First-principles data

With SevenNet-0 (machine-learned potential), we obtain for CsBaSrO6I (R3) an elastic Debye temperature of 250.8 K. With r2SCAN+rVV10, we obtain for FeCuC5N6O (I4mm) (+2.4% biaxial strain in the (001) plane) a volume of 20.2 Å³ per atom. With HSE, we obtain for NbMo4Pt2Rh (P-4m2) a computed band gap of 0.00 eV. Calculations on Cu8Al (#139) with PET-OMat-S (machine-learned potential) yield a volume of 12.1 Å³ per atom. With HSE, we obtain for Al2Se3 (#9) a computed smallest direct gap of 2.925 eV. When it is measured, the band gap is 3.1 eV. With HSE, we obtain for A15 Cr3Pt (P = 6 GPa) a computed band gap of 0.00 eV. With GAM, we obtain for GeSi7 (#25) (+2% [001] uniaxial strain) a computed band gap of 0.71 eV. With PBEsol+DMFT, we obtain for Ru4Al3Ge (#123) (with the lattice vectors of Fe4Al3Ge) a largest lasting moment of a d shell in the paramagnet of 0.104 μB, a largest instantaneous moment of a d shell of 1.364 μB and a mass enhancement of the quasiparticles of 1.133. Calculations on NaRhTe2 (#160) with PET-OMat-S (machine-learned potential) yield a lowest optical phonon at the zone centre (negative if imaginary) of 85.86 cm⁻¹. With GGA-PBEsol, we obtain for In2Ga3As4Sb (R3m) (-1% biaxial strain in the (0001) plane) an energy relative to the unstrained cell of 1.999 meV/atom and a mean in-plane stress, positive in tension of -1.249 GPa. With r²SCAN, we obtain for Li2CdI4 (P-42m) (+2.4% biaxial strain in the (001) plane) a strain normal to the (001) plane of -3.224 %. With r²SCAN, we obtain for Al2NP (#160) (remark: without LO-TO splitting) a top optical phonon of 733 cm⁻¹.